DFT results

Ti$_2$VAg in P4$_2$/mmc, no. 131 by PET-MAD-S 1.6 (machine-learned potential) => bulk modulus 130 GPa
half-Heusler NbIrGe in F-43m by r2SCANh => volume per atom 17.8 Å3/atom [experimental value: NbIrGe (Pnma): volume = 15.52 Å³/atom (diffraction)]